First-principles data

[GGA-PBEsol] orthorhombic AuBr (Cmcm, no. 63): D(E) averaged from about 0.2 eV below to about 0.2 eV above EF = 0.207 states/eV per atom, average Fermi velocity = 3.672 10⁵ m/s
[r²SCAN] Pt2CuIn (P4/mmm), on the lattice of Pt2CuAl: lowest zone-centre optic mode frequency (negative when imaginary) = 116.6 cm^-1
[HSE06@PBE] MgO (Fm-3m), +1.6% uniaxial strain along [001]: calculated energy band gap = 6.39 eV [measured: unstrained MgO (Fm-3m): band gap = 7.8 eV]
[SevenNet-0 (machine-learned potential)] rhombohedral TlYSe2 (R-3m, no. 166): volume = 29.6 A^3/atom
[SCAN] cubic MgKH3 (Pm-3m, no. 221): volume = 12.6 A^3/atom [measured: volume = 13.04 Å³/atom (diffraction)]
[GGA-PBEsol] antiperovskite AlLa3N (Pm-3m, no. 221): highest Gamma-point phonon wavenumber of the calculated cell = 358.2 cm^-1, VRH Poisson's ratio = 0.238, polycrystalline longitudinal elastic wave velocity vl = 4.697 km/s, transverse sound velocity vt of the polycrystalline aggregate = 2.753 km/s, elastic Debye temperature θD = 309.1 K
[HSEsol] tetragonal TiSi2C3 (I-4m2, no. 119), +3% biaxial strain in the (001) plane: calculated energy band gap = 1.67 eV
[PET-OMAD-S (machine-learned potential)] cubic AlSb: volume = 29.2 A^3/atom [measured: volume = 28.86 Å³/atom (diffraction)]
[GGA-PBEsol] tetragonal Al2ZnTe4 (I-4, no. 82): incompressibility = 34 GPa
[GGA-PBEsol] 4H-Au (P63/mmc, no. 194): 300 K lattice-scattering resistivity in the basal plane = 2.654 μΩ-cm, ρph(300 K) along c = 2.964 μΩ-cm, electron-phonon coupling constant λ = 0.185, electronic MFP λe (T = 300 K) = 31.81 nm [measured: Au (Fm-3m): electron–phonon coupling constant = 0.13 (femtosecond pump-probe reflectivity); Au (fcc, Fm-3m): resistivity = 2.4 μΩ cm (293 K), resistivity = 2.2 μΩ cm (300 K)]
[MEAM (force field)] rock-salt TiN (Fm-3m), -3.6% uniaxial strain along [110] (remark: without LO-TO splitting): highest Γ-point phonon frequency = 582 cm^-1
[GGA-PBEsol] calcite-type ScBO3, at 3 GPa: relative volume change = -1.728 %
[r2SCAN+SOC] Mo2ZrCN2 (P3m1): D(E) averaged from about 0.2 eV below to about 0.2 eV above EF = 0.482 states/eV per atom
[PET-OMat-S (machine-learned potential)] 6H-SiC (P63mc, no. 186), +1.5% uniaxial strain along [0001]: strain energy Es = 3.726 meV per atom, σ (uniaxial, tension positive) = 7.527 GPa
[GGA-PBEsol] trigonal AlB2N2P (P3m1, no. 156), +1.5% biaxial strain in the (0001) plane: strain energy Es = 5.706 meV per atom, mean biaxial stress (tension positive) = 6.241 GPa
[PBEsol on HSE06 bands + spin-orbit coupling] cubic Mg2Si (Fm-3m, no. 225), -1.5% uniaxial strain along [001]: electron mobility (directional average, 300 K) = 571.9 cm²/(V s), μn (∥ stress, 300 K) = 367.2 cm²/(V s), mean transverse electron mobility (⊥ to the loading axis, 300 K) = 674.3 cm²/(V s) [measured: unstrained Mg2Si (Fm-3m): electron mobility = 400 cm²/(V s) (298 K)]